First-principles data

Calculations on NiInGe (Pbcm) with r²SCAN yield an E_f of -0.09 eV/atom.
Calculations on Y9ScB14O3 (P3m1) with r²SCAN yield a ρ_calc of 5.23 g/cc, an energy relative to competing phases of 39 meV per atom, an E_coh of 6.25 eV/atom and a N(EF) of 0.32 per eV per atom.
With r2SCAN+rVV10, we obtain for BiGa2O5 (Pnma) a ρ_calc of 7.75 g/cc, an energy relative to competing phases of 70 meV per atom, an E_coh of 4.57 eV/atom and a N(EF) of 0.27 per eV per atom.
Calculations on Sb (R-3m) with r2SCAN+D4 yield an exfoliation energy per unit area of 19.9 meV/Å².
With r2SCAN+rVV10, we obtain for Gd2IrO5 (P4/ncc) (remark: the magnetic order is undecided) a site magnetic moment (max.) of 6.83 μ_B, a saturation magnetisation μ_0M_s of 1.32 T, a magnitude of the spin polarisation P at the Fermi energy of 89 % and a ferromagnetic stabilization energy relative to the lowest competing magnetic order of -8 meV per magnetic atom.
Calculations on calcium metaborate-IV with r²SCAN yield a net magnetization of 0.00 Bohr magnetons per atom.
With r²SCAN, we obtain for the (010) surface of La2HfO5 (Cmc21) a specific surface energy of 1.15 J m-2.
Calculations on Pt2TeSe4 (C2/m) with r2SCAN+rVV10 yield a V/N of 22.7 A^3/atom.
With r²SCAN, we obtain for TlAgS (Pnma) a ρ_calc of 7.85 g/cc, an energy relative to competing phases of 12 meV per atom and an E_coh of 2.92 eV/atom.
With r2SCAN+rVV10, we obtain for thallium(I) sulfide (P-3m1) a theoretical band gap Eg of 0.00 eV. Measurements on Tl2S (R-3) find a band gap of 1.0 eV (approximate).
With r²SCAN, we obtain for BaMoO3 (P63/mmc) a ρ_calc of 6.85 g/cc, an energy relative to competing phases of 20 meV per atom, an E_coh of 5.86 eV/atom and a N(EF) of 0.30 per eV per atom. Experimentally, BaMoO3 (cubic perovskite, Pm-3m) has a density of 7.08 g/cm³ (theoretical density).
With r2SCAN+rVV10, we obtain for Ru2P2S (Pbcn) a ρ_calc of 6.54 g/cc, an energy relative to competing phases of 264 meV per atom and an E_coh of 5.18 eV/atom.
With r²SCAN, we obtain for RhTaO4 (I41md) an E_f of -2.19 eV/atom.
Calculations on TiCr2Ir3 (P2/c) with r²SCAN yield a ρ_calc of 14.34 g/cc, an energy relative to competing phases of 41 meV per atom, an E_coh of 5.99 eV/atom and a N(EF) of 0.71 per eV per atom.
Calculations on SrRu2SiBi2 (P21/m) with r²SCAN yield a theoretical band gap Eg of 0.00 eV.
With r²SCAN, we obtain for rhenium (Im-3m) a V/N of 14.8 A^3/atom. In the lab, Re (P63/mmc) shows a volume of 14.71 Å³/atom (diffraction).
Calculations on La2Zn3P4 (Pmc21) with r2SCAN+rVV10 yield a V/N of 20.4 A^3/atom.
With PBEsol, we obtain for NaCr5C9Se8 (C2/m) a V/N of 17.1 A^3/atom.
Calculations on Ag2TaSbO6 (P23) with r2SCAN+rVV10 yield a net magnetization of 0.00 Bohr magnetons per atom.
With r2SCAN+U, we obtain for RuV2O6 (P-1) a net magnetization of 0.22 Bohr magnetons per atom.
With r2SCAN+DMFT at 600 K with J = 0.82 eV and a fixed double counting, paramagnetic, we obtain for Mn3B4 (Immm) (j: 0.82, double counting: fixed, bands: r2scan, kelvin: 600) an energy gap from paramagnetic DMFT of 0.0 eV, a largest long-time local moment (z component, paramagnetic DMFT) of 1.52 μ_B and a largest instantaneous local magnetic moment along one axis from DMFT of 2.37 μ_B. When Mn3B4 (Immm) is measured, the band gap is 0 eV (metallic, no gap).
Calculations on FeCuAsI (P4/nmm) with r2SCAN+rVV10 yield a ρ_calc of 6.42 g/cc, an energy relative to competing phases of 176 meV per atom, an E_coh of 3.41 eV/atom and a N(EF) of 0.32 per eV per atom.
Calculations on Ti11S2 (C2/m) with r²SCAN yield a B0 of 115 GPa.
Calculations on PdOsS3 (Pca21) with r2SCAN+rVV10 yield a net magnetization of 0.00 Bohr magnetons per atom.
With r2SCAN+rVV10, we obtain for Si2S5 (P-1) a V/N of 24.9 A^3/atom.
With r2SCAN+rVV10, we obtain for GaP3N6 (P21/c) an E_f of -0.59 eV/atom.
Calculations on V3Co2Pd2Cu (P4/mmm) with PBEsol yield a V/N of 12.3 A^3/atom.
With r²SCAN, we obtain for InWN3 (R-3m) a ρ_calc of 6.18 g/cc and an energy relative to competing phases of 129 meV per atom.
Calculations on Zn2SiO4 (I-42d) with PBEsol yield a V/N of 11.3 A^3/atom. Measurements on Zn2SiO4 (R-3) find a volume of 12.46 Å³/atom (diffraction).
With r²SCAN, we obtain for K3(TeO3)I (P3) a modulus of rigidity (G) of 3 GPa and a Young modulus of 8 GPa.
Calculations on Ti3OsIr (Cmcm) with r²SCAN yield a ρ_calc of 11.67 g/cc, an energy relative to competing phases of 17 meV per atom, an E_coh of 6.63 eV/atom and a N(EF) of 0.35 per eV per atom.
Calculations on grattarolaite (Fe3O3(PO4)) with r2SCAN+U yield a ρ_calc of 4.03 g/cc and an energy relative to competing phases of 6 meV per atom. In the lab, it shows a density of 4.06 g/cm³ (single crystal, 298 K, X-ray diffraction).